InSbSeTe2, 2D sheet, double layer, interlayer rotation 180°, Te at the Se top site by HSE06@PBE => calculated E_gap 0.7 eV
MoTiSSe2Te [Pm], superlattice, 2/2 stacking by rev-vdW-DF2 => calculated E_gap 0.0 eV
B2TaNbO8 [I-4m2], 1 + 1 superlattice by GW (G0W0@PBEsol) => calculated E_gap 4.6 eV
SnAlZnNa6 [Cm], superlattice, 1/1 stacking by PBEsol => calculated E_gap 0.0 eV
Al8SrBa [P4/mmm], superlattice, 1/1 stacking by AM05 => calculated E_gap 0.0 eV
ScLiS2 [P-6m2] by HSE06 => calculated E_gap 2.0 eV
AgAl [Pmma], superlattice, 1/1 stacking by r2SCAN => calculated E_gap 0.0 eV
anatase HfO2 by PBE0@PBE => calculated E_gap 7.0 eV; vs measured: HfO2 (phase not stated): band gap 5.9 eV
Bi2Sn2Ni3 [Cm] by PBEsol => calculated E_gap 0.0 eV
zinc-blende AlAs [F-43m] by PBE0 => calculated E_gap 2.9 eV; vs measured: band gap 2.16 eV (298 K)
MoTe2, 2D sheet, 180°-twisted bilayer with Te in the hollow position by HSE06@PBE => calculated E_gap 1.5 eV
TaS2, 2D sheet, parallel-stacked bilayer, S on top of S by LDA => calculated E_gap 0.0 eV
In2PSb [P-4m2] by HSE06 => calculated E_gap 0.3 eV
CuAu-ordered GaAlN2 [P-4m2], superlattice, 1/1 stacking by HSE06@PBE => calculated E_gap 3.9 eV
Bi2SeTe2, 2D sheet, parallel-stacked bilayer, Te on top of Te by HSE06@PBE => calculated E_gap 1.0 eV
SnHfCO [R3m] by PBEsol => calculated E_gap 1.8 eV
InGaSSe, sheet, two layers, turned 180°, Se over In by HSE06+D3(BJ) => calculated E_gap 2.1 eV
TiSSe, 2D sheet, double layer, interlayer rotation 180°, S at the Ti top site by rev-vdW-DF2 => calculated E_gap 0.0 eV
SnSb2Te4, 2D sheet, bilayer, 0° twist, Te atop Sb by HSE06@PBE => calculated E_gap 0.6 eV
ScYInGaN4 [R-3m], 2 + 2 superlattice by PBEsol => calculated E_gap 0.7 eV
AlInAsP [Pmm2] by PBE0 => calculated E_gap 2.3 eV
BiSbSeTe2, 2D sheet, double layer, interlayer rotation 180°, Te at the Sb top site by HSE03 => calculated E_gap 0.8 eV
NaAsSe2 [Cm] by GW (G0W0@PBE) => calculated E_gap 1.2 eV; vs measured: NaAsSe2 (gamma, monoclinic Pc): band gap 1.87 eV (powder, 300 K, diffuse reflectance)
Al2AsP [R3m], superlattice, 1/1 stacking by GW (G0W0@PBEsol) => calculated E_gap 2.0 eV